First-principles data

At the RPBE level, InAlGa2N3P in No. 6 shows a volume of 15.0 Å³ per atom. At the PET-OMAD-S (machine-learned potential) level, Hf2ZrTiO8 in No. 121 (+1.6% axial strain in the [100] direction) shows a volume of 10.8 Å³ per atom. According to PBEsol, orthorhombic Ba2SiO4 in Pnma (at 4 GPa) has a volume of 15.1 Å³ per atom. Experimentally, Ba2SiO4 (Pnma) at ambient pressure has a volume of 15.84 Å³/atom (diffraction). At the LDA level, MgIn2SiO6 in No. 87 shows a volume of 9.7 Å³ per atom. According to PBEsol, ZrTaC2 in No. 166 has a volume of 11.8 Å³ per atom. According to MACE-MPA-0 (machine-learned potential), CoPtNi2 in No. 10 has a volume of 12.4 Å³ per atom. According to EAM (force field), CuZr in No. 63 (remark: doubtful: it relaxed to a cell whose proportions differ from the given one's by over 8%) has a volume of 18.2 Å³ per atom. According to PET-OMat-S (machine-learned potential), NaPtGe3 in I4mm has a volume of 20.5 Å³ per atom. At the PBEsol level, Si2GeC in No. 115 (-0.8% axial strain in the [110] direction) shows a volume of 15.0 Å³ per atom. At the LDA level, tellurium (Te) in No. 221 (at 4 GPa) shows a volume of 29.0 Å³ per atom. Measurements on Te (P3221) at ambient pressure find a volume of 33.77 Å³/atom (diffraction). According to r²SCAN, boron subphosphide (B6P) in No. 166 (at 6 GPa) has a volume of 8.5 Å³ per atom. At the SevenNet-0 (machine-learned potential) level, LaNdCrO4 in No. 107 shows a volume of 14.7 Å³ per atom.